Calculated properties

formula & symmetry & case & method & remark & result & observed \\
\hline
LaRh2B2C & I4/mmm & - & DFT-r2SCAN & - & lowest q = 0 optical phonon frequency ν_opt (minus sign if imaginary) 105.3 1/cm & - \\
C₂Zr₃ & P3̄m1 & - & vdW-DF3-opt2 & - & lowest q = 0 optical phonon frequency ν_opt (minus sign if imaginary) 122.7 1/cm & - \\
ruthenium(III) oxide & R3̄c & - & r2SCAN+D3(BJ)-ATM & - & average DOS within approximately ±0.2 eV of the Fermi level 0.426 states/eV per atom & - \\
Ba4SSe3 & P4/mmm & - & PET-OMat-S (machine-learned potential) & - & C44 15.85 GPa; isotropic Poisson ratio (VRH) 0.253; longitudinal wave speed c_L in a polycrystal 3.735 km/s; shear sound speed (polycrystalline) 2.147 km/s; elastic Debye temperature θ_D 214.0 K & - \\
Al₂Sr & P4/nmm & - & r2SCAN+D3(BJ) & - & average DOS within approximately ±0.2 eV of the Fermi level 0.190 states/eV per atom & - \\
AlInK₂O₄ & P2/m & - & DFT-PBEsol & - & cell volume per atom 13 Å³/atom & - \\
Al₃AsInN₃ & R3m & (0001) biaxial strain, ε = -0.75% & MACE-MPA-0 (machine-learned potential) & without LO-TO splitting & maximum zone-center phonon frequency (no LO-TO splitting) 711 1/cm & - \\
ZnCdP4 & Pc & +3% shear strain between [010] and [001] & DFT-HSE06 & - & computed lowest direct band-gap energy E_dir 2.470 eV & - \\
Br₆PdSe₂ & P1̄ & - & r2SCAN+rVV10 & - & computed bandgap 1.4 eV & - \\
trigonal barium disilicide & P3̄m1 & - & r2SCAN+SOC & - & cell volume per atom 26 Å³/atom & volume = 25.20 Å³/atom (diffraction) \\
ClN₂Sr₂ & C2/c & (001) biaxial strain, ε = -3% & HISS & - & average DOS within approximately ±0.2 eV of the Fermi level 0.104 states/eV per atom; strain energy 11.69 meV per atom; average in-plane stress (σ_xx + σ_yy)/2 (tensile > 0) -3.548 GPa & - \\
FLuMoO₄ & P1̄ & - & DFT-HSE06 & - & enthalpy of formation -2.9 eV per atom & - \\
LaS₄Sc₃ & Pm3̄m & (001) biaxial strain, ε = +1.5% & DFT-HSE06 & - & cell volume per atom 20 Å³/atom & - \\
dizirconium carbide & P3̄1m & - & r2SCAN+D3(BJ) & - & cell volume per atom 17 Å³/atom & - \\
Al₅In₂Sb₇ & R3m & - & DFT-r2SCAN & doubtful & conduction-band effective mass 0.18 m_e & - \\
Ag₃CuSe₆Si₂ & P1 & - & DFT-PBEsol & - & cell volume per atom 23 Å³/atom & - \\
GaIn₂PSb₂ & P4̄m2 & - & SOGGA11 & - & cell volume per atom 30 Å³/atom & - \\
Rb2K2Na4Se3S & I4mm & - & r2SCAN+D4 & doubtful & harmonic mean of the directional hole effective masses 1.398 m_e & - \\
AlCo₄Nb & F4̄3m & uniaxially strained by -0.75% along [001] & DFT (LDA) & - & cell volume per atom 11 Å³/atom & - \\
Al₂Co₃Ge & P4/mmm & - & DFT-HSE06 & - & average DOS within approximately ±0.2 eV of the Fermi level 0.264 states/eV per atom; spin polarization around the Fermi energy 1.95 %; G_Hill 88.47 GPa; Hill-averaged Young's modulus 224.1 GPa; C11 271.2 GPa; C12 109.7 GPa & - \\
SeSr₂Te & R3̄m & - & DFT-HSE06 & - & computed bandgap 2.6 eV & - \\
InO₂Ti₄Zn & P6̄m2 & (101̄0) biaxial strain, ε_∥ = +2.4%, ε_⊥ = 0 & DFT-r2SCAN & - & average DOS within approximately ±0.2 eV of the Fermi level 0.701 states/eV per atom; strain energy 16.20 meV per atom; average in-plane stress (σ_xx + σ_yy)/2 (tensile > 0) 7.526 GPa & - \\
VGe2 & I4/mmm & - & DFT-PBEsol & - & computed bandgap 0.0 eV & - \\
Ag₂BeBr₂I₂ & Fmm2 & - & DFT-r2SCAN & - & enthalpy of formation -0.7 eV per atom & - \\